Q: What does r2SCAN meta-GGA give for LiCdZn (P3m1)?
A: The volume is 16.8 Å³/atom.

Q: What does r2SCAN meta-GGA give for YB6 (Pm-3m, no. 221)?
A: The volume is 9.8 Å³/atom.

Q: What does DFT (PBEsol) give for ScMo2B4 (Immm)?
A: The volume is 9.8 Å³/atom.

Task: estimate the r2SCAN meta-GGA result for ScCl3 (P6_3/mcm, no. 193).
Answer: volume 29.2 Å³/atom
Measurements on ScCl3 (R-3) find a volume of 26.11 Å³/atom (293 K, diffraction).

Q: What does r2SCAN meta-GGA give for K2Li12S7 (P-6)?
A: The volume is 16.2 Å³/atom.

Q: What does r2SCAN meta-GGA give for LaNb3Pb (P4/nmm)?
A: The volume is 24.4 Å³/atom.

Q: What does r2SCAN+rVV10 give for HgAsO3 (P-31m, no. 162)?
A: The volume is 15.6 Å³/atom.

Task: estimate the r2SCAN meta-GGA result for In2Sn2Te5 (P-3m1, no. 164).
Answer: volume 32.6 Å³/atom

Q: What does r2SCAN meta-GGA give for ScAl(BO3)2 (R-3, no. 148)?
A: The volume is 8.9 Å³/atom.

Task: estimate the r2SCAN meta-GGA result for SrMg2Ge2O7 (C2/c, no. 15) (ISPIN = 1).
Answer: volume 13.4 Å³/atom

Task: estimate the DFT-LDA result for BaLaSi4 (I-4m2).
Answer: volume 22.2 Å³/atom

Q: What does DFT (PBEsol) give for TlMgCl3 (Pm-3m, no. 221)?
A: The volume is 24.0 Å³/atom.

Q: What does r2SCAN meta-GGA give for Li2SiP2 (P-4m2, no. 115)?
A: The volume is 15.8 Å³/atom.

Q: What does r2SCAN meta-GGA give for CsCaTaO4 (P21/m)?
A: The volume is 16.1 Å³/atom.

Q: What does r2SCAN meta-GGA give for ScNiP (F-43m, no. 216)?
A: The volume is 15.0 Å³/atom.

Q: What does r2SCAN meta-GGA give for RbScCl2F2 (P4/mmm)?
A: The volume is 23.4 Å³/atom.

Q: What does r2SCAN+rVV10 give for cubic antiperovskite Sr3AsN?
A: The volume is 26.0 Å³/atom.

Q: What does r2SCAN meta-GGA give for PdGe2 (Pa-3, no. 205)?
A: The volume is 18.6 Å³/atom.

Q: What does r2SCAN meta-GGA give for CaMg3(CO3)4 (R32)?
A: The volume is 10.1 Å³/atom.
As measured, CaMg3(CO3)4 (R32) has a volume of 10.20 Å³/atom (diffraction).

Task: estimate the DFT (PBEsol) result for Sr3RhPt2 (P6_3/mcm, no. 193).
Answer: volume 26.6 Å³/atom

Q: What does r2SCAN meta-GGA give for CaCu2Te2 (P-3m1, no. 164)?
A: The volume is 23.8 Å³/atom.

Q: What does r2SCAN meta-GGA give for V2WOs (Fm-3m, no. 225)?
A: The volume is 13.9 Å³/atom.

Task: estimate the r2SCAN meta-GGA result for Ag4PbP10 (R3m, no. 160).
Answer: volume 21.2 Å³/atom

Task: estimate the r2SCAN meta-GGA result for Fe2Be (I4/mmm, no. 139).
Answer: volume 10.4 Å³/atom